Simulation summary

When InS (orthorhombic, Pnnm) is measured, a = 4.451, b = 10.65, c = 3.946 Å (single crystal, 275 K, single-crystal X-ray diffraction, on the paper's own axes). When unstrained InS (Pnnm) is measured, the density is 5.18 g/cm³. At the HSE06 level, orthorhombic InS (Pnnm) (under uniaxial strain of -1.5% in the [100] direction) shows a cell length a of 4.808 Å, a b-axis lattice constant of 10.58 Å, a lattice parameter c of 3.959 Å, a density of 4.844 g/cm³, an average nearest-neighbor distance of 2.516 Å and a shortest In–neighbor distance in the first coordination shell of 2.516 Å.
At the PBEsol level, orthorhombic NiYS₃ (Pnma) (ε_biax = -3% in the (001) plane) shows a DOS within ~0.4 eV of E_F of 0.515 states/eV per atom, an E_strain of 1.394 meV per atom and a mean in-plane normal stress in the tension-positive convention of -0.293 GPa.
At the MACE-MPA-0 (machine-learned potential) level, tetragonal PtRu (P4/mmm) shows a lowest zone-centre optic mode frequency (negative when imaginary) of 143.0 cm-1.
In the lab, NiBa2F6 (I4/mmm) shows an ordered moment of 1.9 μB (tetragonal, for Ni, 4.2 K). At the r2SCAN level, tetragonal NiBa₂F₆ (I4/mmm) shows a largest atomic spin magnetic moment of 1.773 Bohr magnetons.